DFT results

| Formula | Symmetry | Case | Method | Remark | Result | observed |
|---|---|---|---|---|---|---|
| Ga3PSb2 | P3m1, No. 156 | neutral Ga_Sb defect (site 2 of 2), 24-atom cell, chemical potentials of the pure elements | PET-MAD-S 1.6 (machine-learned potential) | - | defect formation energy 1.11 eV | - |
| ScAlAs2 | R-3m, No. 166 | (11-20) facet, 3.8 Å thick film | optB86b-vdW | - | theoretical band gap 0.91 eV | - |
| Co2NiSi6 | P-3m1, No. 164 | - | LDA | - | density of states within about 0.2 eV of the Fermi level 0.228 states/eV per atom | - |
| cubic diamond (carbon) | - | - | MEAM (force field) | - | shear modulus (Hill average) 291.4 GPa; Young's modulus (Hill average) 717.5 GPa; elastic constant C11 641.6 GPa; elastic constant C12 346.2 GPa; elastic constant C44 458.2 GPa; Poisson's ratio (Hill average) 0.231 | shear modulus 535.1 GPa (single crystal, 0 K), Young's modulus 1180 GPa (diamond, polycrystal, CVD diamond), C11 1076 GPa (diamond, single crystal, 293 K, ultrasonic), C12 125 GPa (diamond, single crystal, 298 K, adiabatic), C44 576 GPa (cubic, single crystal), Poisson's ratio 0.07 (diamond, indenter) |
| tetragonal γ-lithium aluminate | - | (001) facet, 6.3 Å thick film | WC | - | ionization potential 6.42 eV | - |
| CdZnTe2 | R3m, No. 160 | Sb_Cd defect, substituted fraction x = 1/7 | MACE-MPA-0 (machine-learned potential) | - | substitution energy 1.96 eV | - |
| InAlN2 | Cm, No. 8 | C_N defect (site 2 of 6), substituted fraction x = 1/18 | r²SCAN | - | net spin moment of the cell 1 μB; largest spin moment on one atom 0.406 μB | - |
| ScMnNi2P2 | Pmc21 | (010) surface, 6.9 Å film | GGA-PBEsol | - | surface energy 1.90 J/m² | - |
| In3NPAs | P3m1, No. 156 | (11-20) facet, 4.0 Å thick film | GGA-PBE | - | surface energy 0.29 J/m² | - |
| Mg3CdO4 | C2/m, No. 12 | (010) facet, 4.6 Å thick film | GGA-PBE | - | ionization potential 4.24 eV | - |
| TaVO5 | P21/m, No. 11 | (010) facet, 9.4 Å thick film | HSE06 | - | ionization potential 7.49 eV | - |
| HfTaC2 | P4/mmm, No. 123 | (110) facet, 6.8 Å thick film | LDA | - | surface energy 2.03 J/m² | - |
| Sc5N4P | R-3m | neutral Sc vacancy (site 3 of 3), 30-atom cell | GGA-PBE | - | density of states within about 0.4 eV of the Fermi level 0.107 states/eV per atom | - |
| ZrTi2N3 | P-3m1, No. 164 | (10-10) facet, 10.6 Å thick film | GGA-PBEsol | - | surface energy 2.89 J/m² | - |
| BaSrCa2Ti4O12 | I4/mmm, No. 139 | - | GGA-PBE | - | mean electron mass 0.58 electron masses | - |
| In2TeS | - | 2D sheet | CHGNet 0.3.0 (machine-learned potential) | - | energy of mixing from InTe and InS as such sheets 10.49 meV/atom | - |
| SnGe | R-3m, No. 166 | (0001) facet, H-terminated 7.1 Å slab | GGA-PBEsol | doubtful: the gap is so narrow that the bands may be crossed or inverted | theoretical smallest direct gap 0.126 eV | - |
| aluminum nitride | - | (10-10) facet, 16.2 Å thick film | revPBE+D3(BJ) | - | theoretical smallest direct gap 2.949 eV | bulk AlN (P63mc): band gap 6.1 eV (direct) |
| C54 titanium disilicide | Fddd, No. 70 | neutral V_Si defect, 36-atom supercell | LDA | - | density of states within about 0.4 eV of the Fermi level 0.446 states/eV per atom | - |
| B2S2Te | P-3m1, No. 164 | 2D sheet, 3-layer | LDA | doubtful: differences from other cells or methods may come from unequal k-meshes, smearings or other settings | density of states within about 0.2 eV of the Fermi level 0.296 states/eV per atom | - |
| indium antimonide | - | slab cut parallel to the (110) plane, roughly 9 angstroms thick | PBEsol+D3(BJ) | - | ionization potential 4.48 eV | - |
| WMo2 | I4/mmm | Nb substituting for W, 1 in 9 | MACE-MPA-0 (machine-learned potential) | - | substitution energy -0.50 eV | - |
| OsRuB4 | Pmm2 | - | PET-OMat-S (machine-learned potential) | - | lowest optical phonon at the zone centre (negative if imaginary) 130.3 cm⁻¹ | - |
| VTaC2 | I41/amd, No. 141 | Mo_Ta defect, substituted fraction x = 1/8 | PET-OMat-S (machine-learned potential) | - | substitution energy 1.25 eV | - |